Simulation summary

According to DFT (LDA), Ge$_{3}$Si$_{2}$Sn in Imm2 (uniaxially strained by -3% along [010]) has a volume of 22.5 Å³ per atom. According to PET-MAD-S 1.6 (machine-learned potential), HfMoN$_{4}$W$_{2}$ in P$\bar{3}$m1 ((11$\bar{2}$0) plane strained biaxially by +2.4%) has a volume of 10.7 Å³ per atom. According to DFT-PBE, Ba$_{2}$O$_{6}$SnZr in P4/mmm (at a pressure of 3 GPa) has a volume of 14.6 Å³ per atom. At the PET-OMat-S (machine-learned potential) level, GaIn3N4 in P-43m shows a volume of 14.9 Å³ per atom. According to optB86b-vdW, A15 Mo$_{3}$Os in Pm$\bar{3}$n has a volume of 15.3 Å³ per atom. When it is measured, the volume is 15.33 Å³/atom (diffraction). According to DFT-PBEsol, Ba3Sn2 in P43212 (+1% uniaxial strain along [001]) has a volume of 38.2 Å³ per atom. According to DFT-PBE, SmMn4Co8 in I4/mmm has a volume of 12.3 Å³ per atom. According to DFT-r2SCAN, CuAl2-type NiZr$_{2}$ has a volume of 18.3 Å³ per atom. In experiments on it, the volume is 18.47 Å³/atom (diffraction). According to DFT-PBEsol, ordered Mg$_{0.625}$Cd$_{0.375}$Te in P222 has a volume of 33.7 Å³ per atom. At the DFT-r2SCAN level, Al4PAs3 in Pmm2 (+0.75% biaxial strain in the (001) plane) shows a volume of 22.4 Å³ per atom. At the DFT-PBEsol level, MgNi$_{4}$O$_{8}$Sr in I$\bar{4}$m2 (magnetic moments reversed on every other (110) plane) shows a volume of 11.9 Å³ per atom. According to DFT-PBE, wurtzite CuI in P6$_{3}$mc (uniaxially strained by -0.8% along [0001]) has a volume of 28.0 Å³ per atom. When unstrained CuI (P63mc) is measured, the volume is 28.51 Å³/atom (diffraction). At the PET-MAD-S 1.6 (machine-learned potential) level, ordered Ta$_{0.5}$Nb$_{0.5}$P in P$\bar{6}$m2 shows a volume of 15.8 Å³ per atom. At the PET-MAD-S 1.6+D3(BJ) (machine-learned potential) level, As$_{4}$Ba$_{3}$Cd$_{2}$ in C2/m shows a volume of 29.3 Å³ per atom. Measurements on it find a volume of 29.56 Å³/atom (296 K, diffraction). According to Tersoff (force field), ordered Si$_{0.5}$Ge$_{0.5}$ in C2/m has a volume of 21.3 Å³ per atom. According to rigid-ion Morse (force field), ferroelectric orthorhombic O$_{2}$Zr has a volume of 11.4 Å³ per atom. Experiment gives O2Zr (Pca21) a volume of 11.28 Å³/atom (diffraction). According to DFT-PBE, C$_{3}$Co$_{6}$Mn$_{11}$Y$_{2}$ in R$\bar{3}$m has a volume of 11.9 Å³ per atom. At the rigid-ion Morse (force field) level, ordered Ba$_{0.5}$Sr$_{0.5}$TiO$_{3}$ in Fm$\bar{3}$m ((001) plane strained biaxially by +0.5%) shows a volume of 12.5 Å³ per atom. According to PW91, AgAl in P$\bar{6}$m2 has a volume of 17.2 Å³ per atom. Measurements on AgAl (R-3m) find a volume of 17.18 Å³/atom (diffraction). According to PET-OMat-S+D3(BJ) (machine-learned potential), Mo4Se3S5 in Cm (-2.4% biaxial strain in the (100) plane) has a volume of 17.6 Å³ per atom. At the rev-vdW-DF2 level, Zr2S3Te in Pmn21 shows a volume of 24.6 Å³ per atom. According to SevenNet-0 (machine-learned potential), Ge$_{2}$HfNi in Pmn2$_{1}$ (uniaxially strained by +2.4% along [001]) has a volume of 16.5 Å³ per atom. According to DFT-PBEsol, Ba2BiTaO6 in P21/c has a volume of 15.4 Å³ per atom. According to vdW-DF-C09, Al$_{2}$Mo in I4/mmm has a volume of 15.3 Å³ per atom.